DFT results

Rb3PSe4 (I-43m); r2SCAN+rVV10; formation energy: -1.00 eV per atom
baddeleyite-type tantalum oxynitride; HSE06; computed band gap: 3.17 eV [measured: band gap 2.4 eV (powder, diffuse reflectance)]
CsBiCl6 (C2/c, No. 15); PBE; computed band gap: 0.81 eV
PtGeTe (Pca2_1, No. 29); HSE06; computed band gap: 0.33 eV
Ni3VS4 (P-43m, No. 215); r²SCAN; formation energy: -0.71 eV per atom
NaAu(IO3)4 (P1, No. 1); PBE; volume: 17.1 Å³ per atom [measured: volume 15.52 Å³/atom (293 K, diffraction)]
Ni3Al3Si4 (Im-3m, No. 229); PBE; formation energy: -0.37 eV per atom
B2S2O9 (C2); PBE; density: 2.36 g/cm³; energy above competing phases: -41 meV/atom; cohesive energy: 5.18 eV/atom